Computed values

Calculations on HfPt5 (space group F-43m) with DFT-PBE yield a crystal density of 18.91 g/cm^3, a ⟨d$_{NN}$⟩ of 2.762 Å, a length of lattice vector a of 7.401 Å and an average first-shell bond length around the Pt site of 2.811 Å. With DFT-PBEsol, we obtain for orthorhombic RbInCu$_{2}$O$_{4}$ (space group Amm2, no. 38) a crystal density of 5.939 g/cm^3, a ⟨d$_{NN}$⟩ of 1.994 Å, a length of lattice vector a of 3.832 Å, a lattice constant b of 3.457 Å, a unit-cell parameter c of 16.52 Å and a mean Rb-site bond distance (CN = 7) of 2.635 Å. Calculations on rhombohedral KNbSe$_{3}$ (space group R3m, no. 160) with DFT-PBE yield a crystal density of 4.377 g/cm^3, a ⟨d$_{NN}$⟩ of 2.648 Å, a length of lattice vector a of 7.259 Å, a unit-cell parameter c of 9.202 Å and an average first-shell bond length around the Se site of 2.402 Å. Calculations on rhombohedral In$_{2}$GaAl$_{2}$N$_{5}$ (space group R3m, no. 160) with DFT-PBEsol yield a crystal density of 5.582 g/cm^3, a ⟨d$_{NN}$⟩ of 1.948 Å, a length of lattice vector a of 3.276 Å, a unit-cell parameter c of 40.64 Å and a mean N-site bond distance (CN = 4) of 2.019 Å. With DFT-PBE, we obtain for MnCoO3 (space group R-3) a crystal density of 5.619 g/cm^3, a ⟨d$_{NN}$⟩ of 1.898 Å, a length of lattice vector a of 4.892 Å, a unit-cell parameter c of 13.85 Å and a mean Co-site bond distance (CN = 6) of 2.064 Å. When MnCoO3 (R-3) is measured, a = 4.933, c = 13.71 Å (ilmenite, 298 K). With DFT-r2SCAN, we obtain for monoclinic YIn$_{2}$N$_{3}$ (space group C2/c, no. 15) a crystal density of 7.471 g/cm^3, a ⟨d$_{NN}$⟩ of 2.320 Å, a length of lattice vector a of 5.745 Å, a lattice constant b of 10.13 Å, a unit-cell parameter c of 5.806 Å and a β (conventional cell) of 108.4 degrees. Calculations on Mg2ReB6 (space group P6/mmm) with DFT-PBEsol yield a crystal density of 6.104 g/cm^3, a ⟨d$_{NN}$⟩ of 1.966 Å, a length of lattice vector a of 3.003 Å, a unit-cell parameter c of 10.44 Å and a mean Re-site bond distance (CN = 12) of 2.410 Å. Calculations on tetragonal Ga$_{2}$SbAs (space group P-4m2, no. 115) with DFT-PBE yield a crystal density of 5.199 g/cm^3, a ⟨d$_{NN}$⟩ of 2.579 Å, a length of lattice vector a of 4.239 Å, a unit-cell parameter c of 11.95 Å and a mean Sb-site bond distance (CN = 4) of 2.655 Å. With DFT-PBE, we obtain for cubic MgYAuPb (space group F-43m, no. 216) ((001)-plane biaxial strain: -1%) a crystal density of 9.136 g/cm^3, a ⟨d$_{NN}$⟩ of 3.126 Å, a shortest Y–neighbor distance in the first coordination shell of 3.126 Å, a longest Y–neighbour distance in the first coordination sphere of 3.126 Å and a strain along the (001) plane normal of 1.578 %. With DFT-PBE, we obtain for cubic VAl$_{3}$N (space group Pm-3m, no. 221) a crystal density of 3.726 g/cm^3, a ⟨d$_{NN}$⟩ of 2.177 Å, a length of lattice vector a of 4.021 Å and a mean Al-site bond distance (CN = 2) of 2.011 Å. With DFT-PBE, we obtain for orthorhombic NbWO$_{5}$ (space group Amm2, no. 38) a crystal density of 6.137 g/cm^3, a ⟨d$_{NN}$⟩ of 1.928 Å, a length of lattice vector a of 3.853 Å, a lattice constant b of 3.830 Å, a unit-cell parameter c of 13.08 Å and a mean Nb-site bond distance (CN = 5) of 1.957 Å. With DFT-PBE, we obtain for rhombohedral Mg$_{2}$Zn$_{2}$SeTe$_{3}$ (space group R3m, no. 160) a crystal density of 4.431 g/cm^3, a ⟨d$_{NN}$⟩ of 2.654 Å, a length of lattice vector a of 4.393 Å, a unit-cell parameter c of 43.13 Å and a mean Mg-site bond distance (CN = 4) of 2.704 Å. With DFT-PBE, we obtain for trigonal K$_{3}$Cl$_{2}$Br (space group P-3m1, no. 164) a crystal density of 2.480 g/cm^3, a ⟨d$_{NN}$⟩ of 3.332 Å, a length of lattice vector a of 5.470 Å, a unit-cell parameter c of 6.927 Å and an average first-shell bond length around the K site of 3.574 Å. With DFT-PBEsol, we obtain for tetragonal SiGe (space group I-4m2, no. 119) a crystal density of 5.031 g/cm^3, a ⟨d$_{NN}$⟩ of 2.559 Å, a length of lattice vector a of 4.933 Å, a unit-cell parameter c of 2.732 Å and a mean Ge-site bond distance (CN = 6) of 2.617 Å. Calculations on C5Si3 (space group P3m1) (at 2 GPa) with DFT-PBE yield a crystal density of 3.288 g/cm^3, a ⟨d$_{NN}$⟩ of 1.740 Å and a mean C-site bond distance (CN = 4) of 1.646 Å. With DFT-PBE, we obtain for SrNi2GaSi (space group I4mm) a crystal density of 5.633 g/cm^3, a ⟨d$_{NN}$⟩ of 2.511 Å, a length of lattice vector a of 4.166 Å, a unit-cell parameter c of 10.29 Å and a mean Sr-site bond distance (CN = 22) of 3.492 Å. With DFT (LDA), we obtain for MgSn2O4 (space group C2/m) a crystal density of 5.956 g/cm^3, a ⟨d$_{NN}$⟩ of 2.036 Å, a length of lattice vector a of 13.03 Å, a lattice constant b of 3.124 Å, a unit-cell parameter c of 10.14 Å and a β (conventional cell) of 118.3 degrees. Calculations on tetragonal BaCdPF (space group P4/nmm, no. 129) with DFT-PBEsol yield a crystal density of 5.722 g/cm^3, a ⟨d$_{NN}$⟩ of 2.655 Å, a length of lattice vector a of 4.298 Å, a unit-cell parameter c of 9.416 Å and a mean P-site bond distance (CN = 4) of 2.682 Å. In experiments on BaCdPF (P4/nmm), a = 4.33 Å (powder). With DFT (LDA), we obtain for cubic Rb$_{4}$Ca$_{3}$CdCl$_{12}$ (space group Im-3m, no. 229) (uniaxial strain ∥ [001]: -0.75%) a crystal density of 2.988 g/cm^3, a ⟨d$_{NN}$⟩ of 2.788 Å, a shortest Cd–neighbor distance in the first coordination shell of 2.537 Å, a longest Cd–neighbour distance in the first coordination sphere of 2.562 Å and a mean transverse normal strain of 0.120 %. Calculations on cubic Sr$_{2}$MoReO$_{6}$ (space group Fm-3m, no. 225) with DFT-PBEsol yield a crystal density of 7.502 g/cm^3, a ⟨d$_{NN}$⟩ of 2.132 Å, a length of lattice vector a of 7.884 Å and a mean Mo-site bond distance (CN = 6) of 1.974 Å. Calculations on Cs2AgMnF6 (space group Fm-3m) with DFT-PBEsol yield a crystal density of 5.421 g/cm^3, a ⟨d$_{NN}$⟩ of 2.227 Å, a length of lattice vector a of 8.728 Å and a mean Cs-site bond distance (CN = 12) of 3.094 Å. With DFT-PBE, we obtain for B2 NiAl (uniaxial strain ∥ [110]: -2%) a crystal density of 5.918 g/cm^3, a ⟨d$_{NN}$⟩ of 2.486 Å, a shortest Ni–neighbor distance in the first coordination shell of 2.486 Å, a longest Ni–neighbour distance in the first coordination sphere of 2.514 Å and a mean transverse normal strain of 0.615 %. When unstrained NiAl (Pm-3m) is measured, the density is 5.86 g/cm³. With rev-vdW-DF2, we obtain for monoclinic PtPdSe$_{4}$ (space group P2$_{1}$/c, no. 14) a crystal density of 7.668 g/cm^3, a ⟨d$_{NN}$⟩ of 2.447 Å, a length of lattice vector a of 7.808 Å, a lattice constant b of 5.785 Å, a unit-cell parameter c of 5.921 Å and a β (conventional cell) of 91.13 degrees. Calculations on rhombohedral LiScTe$_{2}$ (space group R-3m, no. 166) with DFT-PBEsol yield a crystal density of 5.103 g/cm^3, a ⟨d$_{NN}$⟩ of 2.915 Å, a length of lattice vector a of 4.099 Å, a unit-cell parameter c of 20.60 Å and a mean Sc-site bond distance (CN = 6) of 2.907 Å.